With PBE+D3(BJ), we obtain for MoReS4 in P-6m2, hexagonal (at 0.5 GPa) a lattice parameter a of 3.130 Å, a c lattice constant of 11.87 Å, a ρ of 6.764 g/cm³, an average nearest-neighbor distance ⟨dNN⟩ of 2.397 Å, a shortest center-to-vertex distance in the Mo coordination polyhedron of 2.397 Å and a largest Mo–ligand distance in the first coordination shell of 2.397 Å.
With GFN1-xTB (tight binding), we obtain for 2H-GaP (+4.5% biaxial strain in the (11-20) plane) a lowest zone-centre optic mode frequency (negative when imaginary) of 75.12 cm-1.
Calculations on ordered In0.5Al0.5N in P3m1, trigonal with DFT-PBEsol yield a lattice parameter a of 3.314 Å, a c lattice constant of 10.85 Å, a ρ of 5.463 g/cm³ and an average nearest-neighbor distance ⟨dNN⟩ of 1.972 Å.
Calculations on HfO8Si2Sn in P2, monoclinic with DFT (r2SCAN) yield a lattice parameter a of 5.248 Å, a b-axis lattice constant of 5.337 Å, a c lattice constant of 5.272 Å, a ρ of 6.102 g/cm³, an average nearest-neighbor distance ⟨dNN⟩ of 1.821 Å and a cell angle beta (conventional cell) of 117.5 deg.
Calculations on O2SnZn in P4mm, tetragonal with r2SCAN+rVV10 yield an electron effective mass of 0.52 m_0.
With PBE+D3(BJ), we obtain for ReS2Se2Ta in P-6m2, hexagonal an atomic volume of 18.6 Å³/atom.
Calculations on ordered In0.25Al0.75N in Cm, monoclinic (-0.5% uniaxial strain along [001]) with DFT-PBEsol yield an electron effective mass of 0.24 m_0.
Calculations on Co3IrSi4 in R3, rhombohedral with SevenNet-l3i5 (machine-learned potential) (remark: without LO-TO splitting) yield a highest-frequency Γ mode without LO–TO splitting of 390 cm-1.
With DFT-PBEsol, we obtain for ScSi2V in Pmc2_1, orthorhombic (+4.5% uniaxial strain along [001]) a DOS near EF (about ±0.2 eV) of 0.431 states/eV per atom, a strain energy per atom of 12.28 meV/atom and a uniaxial stress σ (positive in tension) of 5.722 GPa.
Calculations on Mg2CdZnO4 in P3m1 (+6.75% shear strain between [1-100] and [0001]) with RPBE yield a theoretical direct gap Eg,dir of 1.096 eV.
Calculations on γ-Ni with DFT-PBEsol (remark: doubtful) yield a ρ of 9.393 g/cm³. As measured, it has a density of 8.902 g/cm³ (cubic close-packed, 298 K).
Calculations on O2SZn3 in Imm2, orthorhombic with DFT (LDA) yield an electron effective mass of 0.15 m_0.
With DFT-PBEsol, we obtain for IrSn2 in Fm-3m, cubic an elastic stiffness coefficient c44 of 33.87 GPa, an isotropic Poisson ratio (VRH) of 0.370, a longitudinal acoustic velocity (polycrystalline average) of 3.985 km s⁻¹, a polycrystalline transverse sound velocity of 1.808 km s⁻¹ and a Debye temperature (elastic) of 218.9 K.
With DFT (LDA), we obtain for Pb2SnZrS2O4 in I4/m a hole effective mass (harmonic mean over directions) of 0.170 m_0.
Calculations on CoSi4Ti2Zr in Pm, monoclinic with DFT-PBEsol yield an atomic volume of 14.9 Å³/atom.
Calculations on Hg4S6Si in Cc, monoclinic with HSE06@PBE yield a theoretical direct gap Eg,dir of 1.282 eV.
With AM05, we obtain for Co2Fe2MnNi in P4/mmm, tetragonal (on the lattice of Fe2Co2PtNi) a DOS near EF (about ±0.2 eV) of 0.944 states/eV per atom, a near-EF spin polarization of -60.68 % and a maximum local spin moment of 3.243 μ_B.
With DFT-PBE, we obtain for AlNiRuW in F-43m, cubic (on the lattice of RuCoNiAl) a DOS near EF (about ±0.2 eV) of 0.694 states/eV per atom, a mean Fermi velocity ⟨vF⟩ of 3.134 10⁵ m/s and a maximum local spin moment of 0.000 μ_B.
Calculations on ordered Cd0.125Hg0.125Zn0.75S in P3m1, trigonal (+2.25% shear strain between [11-20] and [1-100]) with DFT-PBE yield an electron effective mass of 0.17 m_0.
Calculations on IrPtO4 in Cmmm (-2% uniaxial strain along [100]) with MACE-MPA-0 (machine-learned potential) yield an atomic volume of 11.1 Å³/atom.
With PBE0@PBE, we obtain for In3GaO6 in R3 a theoretical direct gap Eg,dir of 3.404 eV.
With DFT (r2SCAN), we obtain for Ni3B in Pnma (at 6 GPa) a DOS near EF (about ±0.4 eV) of 0.809 states/eV per atom.
With DFT (r2SCAN), we obtain for A-type Gd2O3 (+1% biaxial strain in the (0001) plane) an atomic volume of 14.3 Å³/atom. Measurements on unstrained Gd2O3 (Ia-3) find a volume of 15.70 Å³/atom (diffraction).
Calculations on Zn2Ge in Fm-3m with DFT (LDA) yield an elastic stiffness coefficient c44 of 18.18 GPa, an isotropic Poisson ratio (VRH) of 0.420, a longitudinal acoustic velocity (polycrystalline average) of 3.786 km s⁻¹, a polycrystalline transverse sound velocity of 1.409 km s⁻¹ and a Debye temperature (elastic) of 185.7 K.